Ta3Ge2Si4 in C222 by GGA-PBEsol (remark: without LO-TO splitting) → highest Γ-point phonon frequency 405 cm⁻¹
tetragonal lithium orthoniobate (Li3NbO4) in I4/mmm, biaxial ε∥ = -1.5%, (110) plane by PET-OMat-S+D3(BJ) (machine-learned potential) → strain energy Es 2.971 meV per atom, average in-plane normal stress (+ tensile, − compressive) -3.602 GPa
monoclinic CsRbK2Cd4As4 in C2/m, uniaxial strain ∥ [001]: -1.2% by r²SCAN → strain energy Es 1.020 meV per atom, σ (uniaxial, tension positive) -0.857 GPa
tetragonal Mg4NbO5 in I4/m by GGA-PBEsol → ΔHf -2.3 eV/atom
hexagonal diplatinum silicide by AM05 → N(E) within ~0.2 eV of EF 0.190 states/eV per atom
Ga2Te2S in Cc by GGA-PBEsol → ΔHf -0.4 eV/atom
orthorhombic Hf2Pd2LiAg in Amm2 by GGA-PBEsol (remark: without LO-TO splitting) → highest Γ-point phonon frequency 468 cm⁻¹
rhombohedral YZr3Al8 in R3m by r2SCAN+SOC → average volume per atom 18 Å³/atom
In2Ga2Al3As7 in R3m by r2SCAN+rVV10 → calculated band gap 0.6 eV
orthorhombic MoMnIrGe in Imm2 by MACE-MPA-0 (machine-learned potential) → highest Γ-point phonon frequency of the simulation cell 229.1 cm⁻¹
Ti3FeIrGa3 in P-6 by GGA-PBEsol → average volume per atom 15 Å³/atom
hexagonal magnesium oxide (MgO) in P6_3mc by rigid-ion Morse (force field) → average volume per atom 12 Å³/atom [measured: MgO (Fm-3m): volume = 9.35 Å³/atom (300 K, diffraction)]
rhombohedral In3Ga3AlAs7 in R3m by SevenNet-l3i5 (machine-learned potential) → bulk modulus 54 GPa
tetragonal BaLiN in I4mm by GGA-PBEsol → crystal density 4.695 g/cm3, average nearest-neighbor distance ⟨dNN⟩ 2.095 angstrom, a-axis lattice constant 3.997 angstrom, unit-cell edge length c 7.009 angstrom, average distance from the Li site to its first coordination shell 1.859 angstrom
tetragonal Ni3Sn in I4/mmm by r2SCAN+rVV10 → ρλ perpendicular to the c-axis 12.78 10⁻¹⁶ Ω m², product of resistivity and electron mean free path along the c direction 6.029 10⁻¹⁶ Ω m², relative energy vs. the Pm-3m polymorph 22.61 meV per atom
chalcopyrite zinc silicon nitride, biaxial ε∥ = +2%, (110) plane by DFT-LDA → average volume per atom 10 Å³/atom
rhombohedral CaSc2ZrO6 in R3, at a pressure of 5 GPa by PET-MAD-S 1.6 (machine-learned potential) → average volume per atom 12 Å³/atom
CaScS2 in R-3m by PET-OMat-S (machine-learned potential) (remark: without LO-TO splitting) → highest Γ-point phonon frequency 293 cm⁻¹
triclinic Cu4Sn2S2TeSe3 in P1 by GGA-PBEsol → highest Γ-point phonon frequency of the simulation cell 294.2 cm⁻¹, energy of mixing ΔE_mix (reference states: Cu2SnSSe2 and Cu2SnSTe2, both in space group Cmc21) 5.170 meV per atom
Cu3Au-type MnNi3, biaxially strained by +1.6% in the (001) plane, cell otherwise fixed by HSE12s (remark: doubtful) → strain energy Es -53.73 meV per atom, average in-plane normal stress (+ tensile, − compressive) -6.317 GPa
cubic Mg3Ca in Fm-3m, at the lattice parameters of Mg3La by MS-B86bl (remark: doubtful: the k-mesh, or the interpolation on it, may be too coarse) → N(E) within ~0.2 eV of EF 0.561 states/eV per atom, avg. Fermi velocity vF 6.669 10⁵ m/s
Pd3NiSi2 in P-4m2 by GGA-PBEsol (remark: doubtful) → N(E) within ~0.2 eV of EF 0.541 states/eV per atom
rhombohedral Na5Ge2 in R-3m by GGA-PBEsol (remark: without LO-TO splitting) → highest Γ-point phonon frequency 199 cm⁻¹
ZrNbRu2 in Fm-3m by optB88-vdW → ΔHf -0.4 eV/atom